DFT results

According to r²SCAN+U, orthorhombic MnLiP3O9 (P2_12_12_1, orthorhombic) has an incompressibility of 79 GPa.
According to DFT (r2SCAN), hexagonal InMgHo (P-62m, hexagonal) has an incompressibility of 60 GPa.
At the DFT (r2SCAN) level, monoclinic Zn2Ni4Sr3 (C2/m, monoclinic) shows an incompressibility of 51 GPa.
According to DFT (r2SCAN), orthorhombic GaTi6C4 (Cmcm, orthorhombic) has an incompressibility of 197 GPa.
At the DFT (r2SCAN) level, cubic GaPdNiMg (F-43m, cubic) shows an incompressibility of 135 GPa.
According to r²SCAN+rVV10, tetragonal PtCs2Br4 (P4/mmm, tetragonal) has an incompressibility of 12 GPa.
At the r²SCAN+rVV10 level, Th3Sb4 (I-43d) shows an incompressibility of 85 GPa.
At the DFT (r2SCAN) level, rhombohedral Hf3N (R-3c, rhombohedral) shows an incompressibility of 160 GPa.
According to r²SCAN+rVV10, Sr2Mg2As3 (C2/m) has an incompressibility of 50 GPa.
At the DFT (r2SCAN) level, NaBaP3O6N3H3 (C2/m) shows an incompressibility of 50 GPa.
According to DFT (r2SCAN), tetragonal Au5AgBa8 (I-4, tetragonal) has an incompressibility of 23 GPa.
At the r²SCAN+rVV10 level, CsCuNpS3 (Cmcm) shows an incompressibility of 39 GPa.
At the DFT (r2SCAN) level, hexagonal Cr6ScSi6 (P6/mmm, hexagonal) shows an incompressibility of 205 GPa.
According to DFT (r2SCAN), orthorhombic Sn2InPt3Y3 (Amm2, orthorhombic) has an incompressibility of 117 GPa.
According to DFT (r2SCAN), ScHf5Zn6 (Immm) has an incompressibility of 117 GPa.
At the DFT (r2SCAN) level, cubic RuTa15 (Pm-3m, cubic) shows an incompressibility of 211 GPa.
At the r²SCAN+U level, monoclinic Co3FeP4O16 (Pm, monoclinic) shows an incompressibility of 63 GPa.
At the DFT (r2SCAN) level, GdNiAl2 (Cmcm) shows an incompressibility of 92 GPa.
At the r²SCAN+rVV10 level, hexagonal Rh2BiTe2 (P6_3/mmc, hexagonal) shows an incompressibility of 67 GPa.
According to DFT (r2SCAN), monoclinic Zr6C3N2 (C2/m, monoclinic) has an incompressibility of 204 GPa.
At the r²SCAN+rVV10 level, monoclinic SnCa2SrS4 (P2/m, monoclinic) shows an incompressibility of 60 GPa.
At the DFT (r2SCAN) level, hexagonal Zn2PtGe (P6_3/mmc, hexagonal) shows an incompressibility of 130 GPa.
At the DFT (r2SCAN) level, orthorhombic NbAs (Pnma, orthorhombic) shows an incompressibility of 145 GPa. In experiments on NbAs (tetragonal, I41md), the bulk modulus is 180 GPa (high-pressure XRD).
At the DFT (r2SCAN) level, rhombohedral Ga4Rh2CoSc (R-3m, rhombohedral) shows an incompressibility of 124 GPa.
At the DFT (r2SCAN) level, Sc6Zn23Si (Fm-3m) shows an incompressibility of 94 GPa.
At the DFT (r2SCAN) level, Pt2AlO6 (Pnnm) shows an incompressibility of 187 GPa.
At the DFT (r2SCAN) level, monoclinic V2Ti3N4 (C2/m, monoclinic) shows an incompressibility of 257 GPa.
At the DFT (r2SCAN) level, orthorhombic CuTi2Si4 (Cmcm, orthorhombic) shows an incompressibility of 140 GPa.
According to DFT (r2SCAN), tetragonal Rh4Sr2GeAs3 (P-4m2, tetragonal) has an incompressibility of 120 GPa.
At the DFT (r2SCAN) level, monoclinic MnSrS2 (P2_1/c, monoclinic) shows an incompressibility of 53 GPa.
According to DFT (r2SCAN), monoclinic Sc6C2SeS3 (C2/m, monoclinic) has an incompressibility of 112 GPa.
According to DFT (r2SCAN), cubic Ti4O3N (Pm-3m, cubic) has an incompressibility of 230 GPa.